According to GFN1-xTB (tight binding), Al3P2As (#156) has a C44 of 29.79 GPa, a Poisson's ratio (Voigt–Reuss–Hill average) of 0.286, an empirically predicted hardness HV of 5.214 GPa, a longitudinal sound speed in the polycrystalline material of 6.407 km/s, a S-wave velocity of the polycrystalline material of 3.506 km/s and a θD from elastic constants of 418.8 K.
According to GLLB-SC, AlBN2 (#115) has a calculated Eg of 5.4 eV.
Measurements on unstrained CuPt (L1_1 (rhombohedral, ordered), R-3m) find a = 2.7, c = 12.9 Å. Measurements on unstrained CuPt (rhombohedral mineral, R-3m) find a density of 15.63 g/cm³ (calculated from X-ray cell). At the PBEsol level, L1₁-ordered CuPt (+1% biaxial strain parallel to (0001)) shows a length of lattice vector a of 2.732 angstrom, a unit-cell parameter c of 12.59 angstrom, a density ρ of 15.84 g/cm^3, a mean nearest-neighbour distance of 2.625 angstrom, a minimum first-shell distance around Cu of 2.625 angstrom and a longest Cu bond length in the first coordination shell of 2.732 angstrom.
In experiments on SiC (P63mc), the volume is 10.36 Å³/atom (6-layer polytype, diffraction). At the GFN1-xTB (tight binding) level, 6H-SiC (P63mc) shows a V/N of 11 Å³ per atom.
Experimentally, CuScO2 (R-3m) has a volume of 12.75 Å³/atom (diffraction). According to PBEsol, delafossite CuScO2 (R-3m) has a V/N of 13 Å³ per atom.
At the PET-MAD-S 1.6+D3(BJ) (machine-learned potential) level, ordered Mg0.5Zn0.5Se (#156) shows a V/N of 24 Å³ per atom.
According to PBEsol, NaCl-type tin monoselenide (remark: without LO-TO splitting) has an ω_max(Γ) of 37 cm^-1.
At the PBE level, PdS (P42/mmc) shows a G_VRH of 21.08 GPa, a VRH-averaged elastic modulus E of 59.09 GPa, a C11 of 140.8 GPa, a C12 of 44.96 GPa, a C13 of 92.90 GPa and a C33 of 217.1 GPa.